Computed values

As measured, NaVO3 (C2/c) has a band gap of 3.1 eV (powder, 295 K, diffuse reflectance). We ran HSE06 on NaVO3 (Pc) and found that its computed bandgap energy is 2.78 eV.

We ran HSE06 on ReTeS (#216) and found that its computed bandgap energy is 0.61 eV.

We ran PBEsol with the coupling to phonons on NiAs-type CoSb and found that its electronic specific heat coefficient γ is 3.70 mJ/(mol K²).

We ran HSE06 on TlSbF₄ (#11) and found that its formation energy is -2.21 eV atom⁻¹.